LuRhH6 (space group R-3m, No. 166) was studied in HSE06 hybrid DFT, where its formation energy equals -0.4 eV per atom.
LaCoGe3 (space group I4mm, No. 107) was studied in HSE06 hybrid DFT (remark: doubtful: it includes the strain energy of another functional's geometry), where its formation energy equals -0.5 eV per atom.
Within DFT (PBEsol), Sr2Pd (space group Fm-3m, No. 225) is found to have a formation energy of -0.4 eV per atom.
Within MACE-MPA-0 (machine-learned potential), TaNi6Cd (space group P4/mmm, No. 123) is found to have a formation energy of -0.2 eV per atom.
Within WC, Pb2Mg2S3Se (space group Pmm2, No. 25) is found to have a formation energy of -0.8 eV per atom.
Within optB86b-vdW, Ta5Rh (space group P4/mmm, No. 123) is found to have a formation energy of -0.2 eV per atom.
RbNaAg2Se2Te4 (space group C2) was studied in HSE06 hybrid DFT, where its formation energy equals -0.4 eV per atom.
Within vdW-DF, Pb2SnSSe2 (space group Imm2) is found to have a formation energy of -0.7 eV per atom.
Within PET-OMat-S (machine-learned potential), AgTlTe (space group Cmcm, No. 63) (remark: doubtful: it relaxed to a cell whose proportions differ from the given one's by over 8%) is found to have a formation energy of -0.2 eV per atom. In experiments on AgTlTe (Pnma), the formation enthalpy is -64 kJ/mol (at 298 K, by electromotive force measurements).
strontium yttrium oxide (space group Cmcm, No. 63) was studied in DFT-LDA (remark: doubtful: it includes the strain energy of another functional's geometry), where its formation energy equals -3.7 eV per atom.
Within r2SCAN meta-GGA, AgPtSb (space group F-43m, No. 216) is found to have a formation energy of -0.2 eV per atom.
Zn2SeTe (space group I-42d, No. 122) was studied in PET-OMat-S+D3(BJ) (machine-learned potential), where its formation energy equals -0.5 eV per atom.